Calculated properties

## L12 LaPb3
r²SCAN results
volume: 30.3 Å^3/atom
experiment: volume 30.16 Å³/atom (diffraction)

## tetragonal Mg3Pt2H2 (I4/mmm)
r²SCAN results
volume: 13.2 Å^3/atom

## Mg3VS4 (P4/mmm)
r2SCAN+rVV10 results
bulk modulus B: 86 GPa

## In2Ti9N8 (P-3m1)
GGA-PBEsol results
crystal density: 6.16 g/cm³
energy relative to the most stable decomposition products: 24 meV/atom
density of states at the Fermi energy: 0.45 per eV per atom

## tetragonal HgAs2 (P4_32_12), temperature: 600, bands: hse06, carriers: electrons, doping: 19
phonons at Γ and the response to a field (r2SCAN) results
relative permittivity εr (static, AMSET input): 17.5
effective POP energy: 9 meV

## monoclinic Ge7Se (P2/m)
HSE results
theoretical smallest direct gap: 0.41 eV
crystal density: 4.98 g/cm³
energy relative to the most stable decomposition products: 20 meV/atom

## tetragonal CdZnS4 (P-4)
r²SCAN results
magnetic moment: 0.00 Bohr magnetons per atom

## triclinic Hf7ZrO16 (P-1)
r²SCAN results
bulk modulus B: 204 GPa

## orthorhombic CsCd2SbTe (Pnma), temperature: 300
Boltzmann equation in PET-MAD, on a structure that the potential relaxed and DFT didn't results
coherence fraction κC/κL at 300 K (MLIP, BTE): 14.22 %
4-phonon scattering normalised by total scattering for heat-transporting modes at 300 K (phonon Boltzmann equation, MLFF): 18.9 %
MLIP-BTE mean free path Λ50 at 50% thermal conductivity accumulation at 300 K: 17.0 nm
aa component of the lattice thermal conductivity tensor at 300 K (phonon Boltzmann equation, ML interatomic potential): 0.64 W/m·K
bb component of the lattice thermal conductivity tensor at 300 K (BTE with MLIP force constants): 0.89 W/m·K
c-axis phonon thermal conductivity κph at T = 300 K (Boltzmann transport equation, MLFF): 0.74 W/m·K

## monoclinic Ag2PtO3 (Cm)
r²SCAN results
volume: 13.6 Å^3/atom

## trigonal CuScTe2 (P3m1)
r2SCAN+rVV10, at 300 K with vibrations results
equilibrium volume at 300 K (r2SCAN + phonons): 25.88 Å^3/atom

## rhombohedral CuTiON (R3m)
r²SCAN results
ΔHf: -1.60 eV per atom

## tetragonal MnFeCo4AlSi (P4/mmm)
r²SCAN results
crystal density: 7.52 g/cm³
energy relative to the most stable decomposition products: 10 meV/atom
cohesive energy per atom: 4.80 eV per atom
density of states at the Fermi energy: 0.24 per eV per atom

## monoclinic CuNb3O8 (P2_1/c)
r2SCAN, at 300 K with vibrations results
equilibrium volume at 300 K (r2SCAN + phonons): 11.69 Å^3/atom
experiment: volume 11.67 Å³/atom (diffraction)

## tetragonal Ca4VO5 (I4/m), temperature: 300
r2SCAN+U results
Γ_4ph/Γ_total of heat-carrying phonons (r²SCAN+U, T = 300 K): 10 %
MFP above which phonons contribute half of κL at 300 K from the Boltzmann transport equation with r²SCAN+U: 74.4 nm

## BeAlCrSe4 (Imma), (103) surface
GGA-PBEsol results
remark: may be polar
specific surface energy: 0.69 J m-2

## SnMoO4 (Cmmm)
HSE results
theoretical band gap Eg: 1.05 eV

## tetragonal Sc2O2Se (I4/mmm), temperature: 600, bands: hse06, doping: 21
Boltzmann transport at a constant relaxation time (r2SCAN's bands fitted to HSE06's, with spin-orbit coupling) results
p-type Seebeck coefficient S (CRTA, p = 10²¹ cm⁻³, T = 600 K): 113 μV K⁻¹
inertial (conductivity) effective mass at 10²¹ holes/cm³ and 600 K: 0.53 m_e
Fermi surface complexity factor at a hole concentration of 10²¹ cm⁻³ and 600 K: 7.8
maximum p-type power factor at 600 K (τ = 10 fs): 75.6 μW/(cm K²)
p-type PF_max (best axis, 600 K, τ = 10 fs): 111.5 μW/(cm K²)
best-to-worst-axis S²σ ratio at 600 K, at the hole concentration that maximizes the best-axis S²σ: 28.7

## orthorhombic CsLa2Ag3Te5(010) (Cmcm)
r2SCAN+rVV10 results
specific surface energy: 0.37 J m-2

## rhombohedral Th2N (R-3m)
GGA-PBEsol results
volume: 22.3 Å^3/atom

## SbTe (R-3m)
r2SCAN+D4 results
volume: 31.7 Å^3/atom

## orthorhombic PbCeTeO6 (Pna2_1)
GGA-PBEsol results
ΔHf: -1.86 eV per atom

## monoclinic GaCr5Se8 (C2/m)
r²SCAN results
bulk modulus B: 52 GPa

## La3AlTe6 (Cmc21), temperature: 900, bands: hse06, carriers: holes, doping: 19
perturbation theory (r2SCAN) results
electronic dielectric constant supplied to AMSET: 7.8

## wurtzite AlP (P6_3mc)
an optimally tuned hybrid results
theoretical band gap Eg: 2.97 eV
experiment: AlP (F-43m): band gap 2.5 eV (300 K)

## orthorhombic Na2AgSb (Cmcm)
HSE results
theoretical band gap Eg: 1.06 eV

## LuS2 (P21/c)
r²SCAN results
ΔHf: -1.86 eV per atom

## antiperovskite Li3HTe
r²SCAN results
ΔHf: -0.88 eV per atom

## orthorhombic Cu2Ge3As2Te2 (Imm2)
r2SCAN+rVV10 results
modulus of elasticity in shear: 33 GPa
E: 85 GPa

## cubic ScCo4In (F-43m)
r²SCAN results
crystal density: 7.90 g/cm³
energy relative to the most stable decomposition products: 7 meV/atom
cohesive energy per atom: 4.40 eV per atom
density of states at the Fermi energy: 1.07 per eV per atom

## orthorhombic IrSnP (Pmn2_1)
HSE results
magnetic moment: 0.00 Bohr magnetons per atom

## BeAl3As3S (Pmn21), (010) surface
r²SCAN results
specific surface energy: 0.46 J m-2